Calculated properties

| Compound | Symmetry | Theory | Remark | Result | expt. |
|---|---|---|---|---|---|
| CsMn2P6O18 | P-1 | r²SCAN+U | - | Cs 5p orbital occupancy per atom 6.0; occupied Cs 5p band center relative to the valence band maximum -7.49 eV; Mn 3d orbital occupancy per atom 5.0; occupied Mn 3d band center relative to the valence band maximum -3.19 eV; P 3p orbital occupancy per atom 1.0; occupied P 3p band center relative to the valence band maximum -6.87 eV | - |
| Ca2P2Rh5Zn | No. 127 | r2SCAN | metallic, and in good metals electrons carry most of the heat | Pugh's ratio B/G 2.30; speed of longitudinal sound waves 5.33 km/s; transverse sound velocity 2.80 km/s; mean sound velocity vm 3.13 km/s; ΘD 373 K; minimal lattice thermal conductivity (k_min) 0.97 W/(m K) | - |
| TbCmV2O8 | No. 119 | r2SCAN | - | site moments without 4f moments (Cm) 6.42 μB | - |
| Ag2Au5Ba12 | No. 12 | r2SCAN | - | formation enthalpy -0.4 eV/atom | - |
| Ag4ZrSe4 | I-42m | r²SCAN+rVV10 | - | average Bader charge of Ag 0.28 e; average Bader charge of Zr 1.84 e; average Bader charge of Se -0.74 e | - |
| ScCo3Zn9 | C2/m | r2SCAN | - | formation enthalpy -0.1 eV/atom | - |
| Cr2FePd8 | No. 12 | r2SCAN | - | net magnetic moment μ 0.0 Bohr magnetons per atom | - |
| Ba3Cl2O5Tm2 | No. 139 | HSE06 | 4f levels left out | computed energy band gap 5.2 eV | - |
| CoGePr | No. 129 | r2SCAN | - | G 42.2 GPa; elastic modulus 106 GPa; lateral contraction ratio ν 0.26; mass density 7.34 g/cm^3; bulk modulus 72.0 GPa; A^U 0.71 | - |
| AuCu3-type Pt3Y | - | r2SCAN | - | atomic volume 17 A^3/atom | volume = 16.93 Å³/atom (diffraction) |
| Cl2CuFRb | No. 140 | HSE06 | - | computed smallest direct band-gap energy Eg,dir 3.42 eV | - |
| B8Ge2Y5 | No. 127 | r2SCAN | - | mean imaginary part of the interband dielectric function from 800 to 2500 nm 23 | - |
| CuS5Sc6 | No. 12 | r2SCAN | - | average Bader volume of Cu 25.4 Å³; average Bader volume of Sc 10.9 Å³; average Bader volume of S 24.7 Å³ | - |
| InO4Ru | No. 13 | r2SCAN | - | absolute value of eQV_zz/h at the ruthenium nucleus 18.8 MHz; highest zero-field quadrupole resonance frequency of the Ru nuclei 5.62 MHz | - |
| MoSe4W | No. 187 | r²SCAN+rVV10 | - | hole effective mass mh* in the (001) plane 0.84 m₀; hole effective mass along the c axis 1.3 m₀ | - |
| LiBa2OsO6 | Fm-3m | r2SCAN | - | compression modulus 95 GPa | - |